1. Mn₂O₆Pt (P4₂/mnm, no. 136): r2SCAN largest atomic moment 2.39 μB, magnetisation 0.00 T, lead of parallel spins over the best other order -61 meV per magnetic atom
2. CuMnO₃ (R3c, no. 161): r2SCAN largest atomic moment 2.75 μB, magnetisation 0.49 T, size of the spin polarisation at Fermi level 100 %
3. Co₂FeZn (Fm3̄m, no. 225): r2SCAN largest atomic moment 2.89 μB, magnetisation 1.42 T, size of the spin polarisation at Fermi level 65 %, lead of parallel spins over the best other order 106 meV per magnetic atom
4. GdPtIn (Pnma): r2SCAN largest atomic moment 7.08 μB, magnetisation 1.27 T, size of the spin polarisation at Fermi level 28 %, lead of parallel spins over the best other order 3 meV per magnetic atom
5. NaCo3O6 (Cm): r²SCAN+U largest atomic moment 1.04 μB, magnetisation 0.00 T, lead of parallel spins over the best other order -16 meV per magnetic atom
6. FeMnO₇Sr₃ (I4mm, no. 107): r²SCAN+U (remark: the magnetic order is undecided) largest atomic moment 3.44 μB, magnetisation 0.55 T, size of the spin polarisation at Fermi level 100 %, lead of parallel spins over the best other order 3 meV per magnetic atom
7. EuO₄Ta (I4₁/amd, no. 141): r2SCAN (remark: the magnetic order is undecided) largest atomic moment 5.93 μB, magnetisation 0.77 T, lead of parallel spins over the best other order 0.2 meV per magnetic atom
8. Mn₃O₈Sb (P4̄2₁m, no. 113): r²SCAN+U largest atomic moment 3.06 μB, magnetisation 0.95 T, size of the spin polarisation at Fermi level 100 %, lead of parallel spins over the best other order 17.2 meV per magnetic atom
9. CoLi₂O₄Zr (I4̄m2, no. 119): r²SCAN+U largest atomic moment 2.58 μB, magnetisation 0.00 T, lead of parallel spins over the best other order -62 meV per magnetic atom
10. K3Mn2P2F (P4/nmm): r2SCAN largest atomic moment 3.98 μB, magnetisation 0.00 T, lead of parallel spins over the best other order -405 meV per magnetic atom
11. NpPd2Ge2 (P4/nmm): PBEsol largest atomic moment 3.66 μB, magnetisation 0.00 T, size of the spin polarisation at Fermi level 0.0 %, lead of parallel spins over the best other order -42 meV per magnetic atom
12. GdMg₉ (R3̄m, no. 166): PBE largest atomic moment 7.17 μB, magnetisation 0.00 T, size of the spin polarisation at Fermi level 0.0 %, lead of parallel spins over the best other order -9 meV per magnetic atom
13. CoGa₇Np (P4mm, no. 99): r2SCAN largest atomic moment 3.43 μB, magnetisation 0.00 T, size of the spin polarisation at Fermi level 0.0 %, lead of parallel spins over the best other order -38 meV per magnetic atom
14. AgCs₂CuF₆ (Fm3̄m, no. 225): HSE06 largest atomic moment 1.25 μB, magnetisation 0.00 T, lead of parallel spins over the best other order -10 meV per magnetic atom
15. Al₄EuIrSi₂ (P4/mmm, no. 123): r2SCAN largest atomic moment 6.78 μB, magnetisation 0.00 T, size of the spin polarisation at Fermi level 0.0 %, lead of parallel spins over the best other order -1 meV per magnetic atom; vs experiment: saturation moment per atom = 0.875 μB (tetragonal ordered KCu4S3-type, single crystal, 2 K, isothermal magnetization)
16. Mn2F5 (C2/m): PBE+U largest atomic moment 4.15 μB, magnetisation 0.00 T, lead of parallel spins over the best other order -7 meV per magnetic atom
17. AgCl₇Ta (P1̄, no. 2): r2SCAN largest atomic moment 0.38 μB, magnetisation 0.00 T, lead of parallel spins over the best other order -1 meV per magnetic atom
18. CsNiO (Cmcm, no. 63): r2SCAN largest atomic moment 0.72 μB, lead of parallel spins over the best other order -12.4 meV per magnetic atom
19. Fe₂NaPd₃ (P6/mmm, no. 191): r2SCAN largest atomic moment 3.38 μB, magnetisation 0.85 T, size of the spin polarisation at Fermi level 64 %, lead of parallel spins over the best other order 46 meV per magnetic atom
20. Fe₂O₅Zn₂ (P6₃/mmc, no. 194): r²SCAN+U largest atomic moment 3.67 μB, magnetisation 0.00 T, lead of parallel spins over the best other order -149 meV per magnetic atom
21. Sr2NiCrO5 (Ima2): r²SCAN+U largest atomic moment 1.69 μB, magnetisation 0.00 T, lead of parallel spins over the best other order -40 meV per magnetic atom
22. Cu4Mn3O8 (R-3m): PBE largest atomic moment 2.41 μB, magnetisation 0.00 T, lead of parallel spins over the best other order -7 meV per magnetic atom
23. F₆MnNb (P1̄, no. 2): r2SCAN largest atomic moment 4.21 μB, magnetisation 0.00 T
24. Mn₂N₄V (Fd3̄m, no. 227): r2SCAN largest atomic moment 2.81 μB, magnetisation 1.17 T, size of the spin polarisation at Fermi level 75 %, lead of parallel spins over the best other order 45 meV per magnetic atom
25. FeS₃Th (Cmcm, no. 63): r2SCAN largest atomic moment 3.34 μB, magnetisation 0.00 T, lead of parallel spins over the best other order -74.7 meV per magnetic atom
26. UTcRuGa (F-43m): PBE largest atomic moment 0.84 μB, magnetisation 0.12 T, size of the spin polarisation at Fermi level 64 %, lead of parallel spins over the best other order 13 meV per magnetic atom
27. MnOs (Pnma): r2SCAN largest atomic moment 3.20 μB, magnetisation 0.00 T, size of the spin polarisation at Fermi level 0.0 %, lead of parallel spins over the best other order -209 meV per magnetic atom
28. Cl₇NbV₂ (C2/m, no. 12): r²SCAN+U+rVV10 largest atomic moment 2.45 μB, magnetisation 0.00 T, lead of parallel spins over the best other order -50.1 meV per magnetic atom
29. CuMnO₆V (P3, no. 143): r2SCAN largest atomic moment 2.18 μB, magnetisation 0.14 T, lead of parallel spins over the best other order -188 meV per magnetic atom
30. MgMnO₂ (C2/c, no. 15): r²SCAN+U largest atomic moment 4.20 μB, magnetisation 0.00 T, lead of parallel spins over the best other order -61 meV per magnetic atom
31. CuF₆Sn (P1̄, no. 2): r2SCAN (remark: the magnetic order is undecided) largest atomic moment 0.80 μB, magnetisation 0.11 T
32. U4HfN5 (I4/mmm): r2SCAN largest atomic moment 1.32 μB, magnetisation 0.00 T, size of the spin polarisation at Fermi level 0.0 %, lead of parallel spins over the best other order -4.7 meV per magnetic atom